Calculated properties

Compound, Symmetry, Case, Functional, Remark, Result, experiment
Mg4ZrSnSi2N8, P1, "neutral N vacancy defect (Vac_N) (site 8 of 8), supercell of 32 atoms", PBE, -, maximum change in position of a host atom 0.077 Å, -
AlN (1 1 0), Fm-3m, 15.7-Å-thick slab, SevenNet-l3i5 (machine-learned potential), -, E_surf 3.0 J/m², -
CoCu, P-6m2, "(11-20) surface, 3.7 Å film", PBEsol, doubtful: it includes the strain energy of another functional's geometry, E_surf 2.7 J/m², -
HfZr2Ti3N6, C2/m, -, SevenNet-0 (machine-learned potential), -, incompressibility 276 GPa, -
ordered HfS1.5Se0.5, -, nanosheet, WC, -, EA 5.1 eV, -
CdIn, P4/nmm, "(110) surface, 6.7 Å film", PW91, "doubtful: the k-mesh, or the interpolation on it, may be too coarse", electronic DOS in a window of about ±0.2 eV centered on the Fermi energy 0.447 states/eV per atom, -
Li2AgSn2 (0 0 1), I41/amd, 19.8-Å-thick slab, PBE+D3(BJ), -, WF 3.9 eV, -
TiPdGe, P-62m, -, revTPSS, -, electronic DOS in a window of about ±0.4 eV centered on the Fermi energy 0.604 states/eV per atom, -
Ba2TiSnO6, Pmm2, "Cl substituting for O (site 5 of 5), 1 in 24", PBE, -, lattice parameter a 4.123 Å; b 8.191 Å; unit-cell edge length c 4.296 Å; avg. dopant–NN distance 2.426 Å; lattice volume change on a per-atom basis 4.059 %, -
WMo2ReS8, Pmm2, -, GFN1-xTB (tight binding), doubtful: it relaxed to a cell whose proportions differ from the given one's by over 8%, electronic DOS in a window of about ±0.4 eV centered on the Fermi energy 0.239 states/eV per atom, -
SnSb2Te4, R-3m, -, r²SCAN+rVV10, doubtful: it includes the strain energy of another functional's geometry, E_f -0.2 eV/atom, "formation enthalpy = -0.2126 eV/atom (powder, 298 K, EMF of concentration cells)"
Zr3GeSi2N8, Pm, -, MACE-MPA-0+D3(BJ) (machine-learned potential), -, highest Γ-point phonon frequency of the simulation cell 765.1 cm⁻¹, -
fcc Ca (1 1 0), -, 17.4-Å-thick slab, SCAN, -, electronic DOS in a window of about ±0.2 eV centered on the Fermi energy 1.201 states/eV per atom, -
LiCu2Sn, P63/mmc, -, PET-MAD-S 1.6 (machine-learned potential), -, E_f -0.2 eV/atom, -
Ga2SiTe (11-20), P3m1, 8.3-Å-thick slab, HSE06+D3(BJ), -, E_vac − E_VBM 5.2 eV, -
WMoSe4, P-6m2, "neutral Se-on-W antisite, 24-atom cell, from the pure elements", PET-OMat-S+D3(BJ) (machine-learned potential), -, E_f 4.2 eV, -
YScInN3 (11-20), P3m1, 8.3-Å-thick slab, r2SCAN, doubtful: it includes the strain energy of another functional's geometry, E_surf 2.3 J/m², -
ε-Ti2N, P42/mnm, -, PBEsol, -, volume per atom 12 Å3/atom, volume = 12.37 Å³/atom (diffraction)
YNbO4 (0 0 1), P2/c, 10.5-Å-thick slab, PBEsol, -, mean distance to the closest neighbouring atom 1.940 Å; slab thickness between the outermost nuclei 9.874 Å; minimum distance between any two atoms 1.831 Å, -
β-Li3Sb (1 1 0), -, 4.6-Å-thick slab, HSE06@PBE, -, EA 2.6 eV, "Li3Sb (hexagonal, P63/mmc): electron affinity = 2.9 eV (n-type)"
Mg2SnSiP4, I-4, -, PBE+D3, -, CBM effective mass 0.48 m₀, -
zinc-blende CdTe, F-43m, "Cl-on-Te substitution (Cl_Te), 1 out of 16", optB86b-vdW, doubtful: it includes the strain energy of another functional's geometry, substitution energy 0.1 eV, -
RuPtO4, Cmmm, "(100) surface, 12.9 Å film", PBE, -, electronic DOS in a window of about ±0.2 eV centered on the Fermi energy 0.569 states/eV per atom; spin polarization near the Fermi level 11.50 %; largest atomic spin magnetic moment 0.707 Bohr magnetons, -
BaSrTi2O6, Fm-3m, -, LDA, -, direction-averaged optical dielectric constant 6.586; long-wavelength index of refraction (isotropic average) 2.566; refractive index difference ne − no 0.000, "Ba0.5Sr0.5TiO3 (alloy, Pm-3m): electronic permittivity = 5.43 (298 K, square of refractive index, film deposited at 25% OMR, refractive index squared), refractive index = 2.45 (film, at 470 nm, 298 K)"
ordered Cd0.5Zn0.5Cl2, C2/m, -, MACE-MPA-0+D3(BJ) (machine-learned potential), without LO-TO splitting, ω_max(Γ) 248 cm⁻¹, -
CaFCl, P63/mmc, "neutral H interstitial defect (H_i), supercell of 24 atoms", PBE, -, theoretical largest gap near EF 1.843 eV; theoretical highest occupied to lowest unoccupied eigenvalue gap 1.843 eV, -
NbP, I41md, "neutral Nb vacancy defect (Vac_Nb), supercell of 36 atoms", PBE, -, average outward breathing displacement of the defect's nearest neighbours -0.022 Å; maximum change in position of a host atom 0.062 Å, -
LaNiSi (1 1 0), I41md, 5.8-Å-thick slab, r2SCAN, -, theoretical E_gap 0.0 eV, "bulk LaNiSi (I41md): band gap = 0 eV (a metal, no gap)"
ordered Ga0.8Al0.2As (1 0 0), I-4, 18.0-Å-thick slab, PET-OMat-S (machine-learned potential), -, E_surf 0.9 J/m², -
CoNi3, Cmmm, "neutral Ni vacancy defect (Vac_Ni) (next to 2 Co and 10 Ni), in the cobalt-rich limit, using a cell of 32 atoms", PET-OMat-S (machine-learned potential), -, E_f 1.5 eV, -
ordered Hg0.5Mg0.5S, -, "thin film exposing the (110) face, t_film ≈ 11 Å, surface ∥ parent {100}_cubic, outermost Hg → Pb", PBEsol, -, theoretical E_gap 0.0 eV, -
VTiSi2, Cmmm, "Hf-on-vanadium substitution (Hf_V), 1 out of 8", r2SCAN, -, electronic DOS in a window of about ±0.4 eV centered on the Fermi energy 0.634 states/eV per atom, -